When LiHNb2O6 in R3 is calculated with PBE (remark: without LO-TO splitting), the highest zone-center phonon frequency is 1231 cm⁻¹. We ran PBE+D3(BJ) on Se in P3_121, trigonal (uniaxial strain ε = -1% along [0001]) (remark: without LO-TO splitting) and found that its highest zone-center phonon frequency is 205 cm⁻¹. In the lab, unstrained Se (trigonal selenium, P3121) shows a highest zone-centre phonon of 237 cm⁻¹ (single crystal, A1, Raman). When HfZrO4 in Cmmm, orthorhombic (uniaxial strain ε = +1.6% along [001]) is calculated with PBEsol (remark: without LO-TO splitting), the highest zone-center phonon frequency is 781 cm⁻¹. When MgZnSiO4 in Imma, orthorhombic is calculated with MACE-MPA-0 (machine-learned potential) (remark: without LO-TO splitting), the highest zone-center phonon frequency is 701 cm⁻¹. When Sn2GeSi in P3m1 (+0.75% biaxial strain in the (0001) plane) is calculated with GFN1-xTB (tight binding) (remark: without LO-TO splitting), the highest zone-center phonon frequency is 350 cm⁻¹. We ran GFN1-xTB (tight binding) on B20 CoSi (under biaxial strain of -2% in the (001) plane) (remark: without LO-TO splitting) and found that its highest zone-center phonon frequency is 451 cm⁻¹. When unstrained CoSi (P213) is measured, the highest zone-centre phonon is 420 cm⁻¹ (single crystal, infrared reflectivity). We ran LDA on 2H-InAs ([1-100], [11-20] shear strain component = +0.75%) (remark: without LO-TO splitting) and found that its highest zone-center phonon frequency is 217 cm⁻¹. Experimentally, InAs (P63mc) has a highest zone-centre phonon of 217.2 cm⁻¹ (nanostructure, 78 K, Raman scattering). When ThPt2Si2 in P4/nmm, tetragonal (under biaxial strain of -1% in the (001) plane) is calculated with PBEsol (remark: without LO-TO splitting), the highest zone-center phonon frequency is 384 cm⁻¹. We ran PET-OMat-S (machine-learned potential) on L12 PdCu3 in Pm-3m (remark: without LO-TO splitting) and found that its highest zone-center phonon frequency is 233 cm⁻¹. We ran PET-OMAD-S (machine-learned potential) on LiCdC12 in P6/mmm, hexagonal (remark: without LO-TO splitting) and found that its highest zone-center phonon frequency is 1479 cm⁻¹. We ran LDA on 2H-WSe2 (under biaxial strain of -0.5% in the (0001) plane) (remark: without LO-TO splitting) and found that its highest zone-center phonon frequency is 311 cm⁻¹. In the lab, unstrained WSe2 (P63/mmc) shows a highest zone-centre phonon of 310 cm⁻¹ (resonant Raman scattering). We ran PET-MAD-S 1.6 (machine-learned potential) on Rb4HCl3 in P4/mmm, tetragonal (remark: without LO-TO splitting) and found that its highest zone-center phonon frequency is 551 cm⁻¹. When PtSi in F-43m, cubic (under 12 GPa pressure) is calculated with PBE (remark: without LO-TO splitting), the highest zone-center phonon frequency is 405 cm⁻¹. We ran MACE-MPA-0 (machine-learned potential) on CrNbO2S2 in Cmmm, orthorhombic (remark: without LO-TO splitting) and found that its highest zone-center phonon frequency is 698 cm⁻¹. We ran PBEsol on Sc2InBN4 in R-3m, rhombohedral (remark: without LO-TO splitting) and found that its highest zone-center phonon frequency is 719 cm⁻¹. When InGa2P3 in P3m1 (+1.5% biaxial strain in the (0001) plane) is calculated with PBEsol (remark: without LO-TO splitting), the highest zone-center phonon frequency is 363 cm⁻¹. We ran PET-MAD-S 1.6 (machine-learned potential) on TiPtSi in Pnma, orthorhombic (remark: without LO-TO splitting) and found that its highest zone-center phonon frequency is 429 cm⁻¹. When NaInSe2 in R-3m, rhombohedral (uniaxial strain ε = -1.2% along [1-100]) is calculated with PBEsol (remark: without LO-TO splitting), the highest zone-center phonon frequency is 203 cm⁻¹. When SnSi4CGe4 in R3m, rhombohedral is calculated with GFN1-xTB (tight binding) (remark: without LO-TO splitting), the highest zone-center phonon frequency is 677 cm⁻¹. When CuBeN in P2_1/c, monoclinic is calculated with PET-MAD-S 1.6 (machine-learned potential) (remark: without LO-TO splitting), the highest zone-center phonon frequency is 954 cm⁻¹. We ran Stillinger-Weber (force field) on CdHgSeTe in P3m1, trigonal (uniaxial strain ε = -0.5% along [0001]) (remark: without LO-TO splitting) and found that its highest zone-center phonon frequency is 241 cm⁻¹. When CuSbCl4 in P2/m, monoclinic is calculated with LDA (remark: without LO-TO splitting), the highest zone-center phonon frequency is 288 cm⁻¹. We ran CHGNet 0.3.0 (machine-learned potential) on SnSi7 in Amm2 (-1% biaxial strain in the (001) plane) (remark: without LO-TO splitting) and found that its highest zone-center phonon frequency is 380 cm⁻¹. When chalcopyrite MgSiN2 in I-42d, tetragonal is calculated with PBEsol (remark: without LO-TO splitting), the highest zone-center phonon frequency is 866 cm⁻¹. Experiment gives MgSiN2 (wurtzite-derived orthorhombic, Pna21) a highest zone-centre phonon of 1026 cm⁻¹ (powder, Raman). When LaYSc2O6 in R32, rhombohedral is calculated with SevenNet-0 (machine-learned potential) (remark: without LO-TO splitting), the highest zone-center phonon frequency is 659 cm⁻¹. When rutile SnO2 in P4_2/mnm, tetragonal (under biaxial strain of +0.8% in the (001) plane) is calculated with LDA (remark: without LO-TO splitting), the highest zone-center phonon frequency is 735 cm⁻¹. Experiment gives unstrained SnO2 (rutile, P42/mnm) a highest zone-centre phonon of 777 cm⁻¹ (single crystal, B2g mode). When a 2D slab of ReSSe is calculated with PET-MAD-S 1.6 (machine-learned potential) (remark: without LO-TO splitting), the highest zone-center phonon frequency is 331 cm⁻¹. When Ba3HfSn2O9 in Cmmm, orthorhombic is calculated with SevenNet-l3i5 (machine-learned potential) (remark: without LO-TO splitting), the highest zone-center phonon frequency is 724 cm⁻¹. When MoFe2Al in Fm-3m, cubic is calculated with SevenNet-0 (machine-learned potential) (remark: not the ground state; without LO-TO splitting), the highest zone-center phonon frequency is 314 cm⁻¹. When Ba2PbO4 in Pbam, orthorhombic (cell parameters taken from Sr2PbO4) is calculated with PBEsol (remark: without LO-TO splitting), the highest zone-center phonon frequency is 555 cm⁻¹. We ran PET-OMat-S (machine-learned potential) on SrHfSb2Te2 in P4mm, tetragonal (remark: without LO-TO splitting) and found that its highest zone-center phonon frequency is 138 cm⁻¹. We ran PBEsol on LiCa3MgB3N6 in R-3m (+2.4% biaxial strain in the (0001) plane) (remark: without LO-TO splitting) and found that its highest zone-center phonon frequency is 1734 cm⁻¹.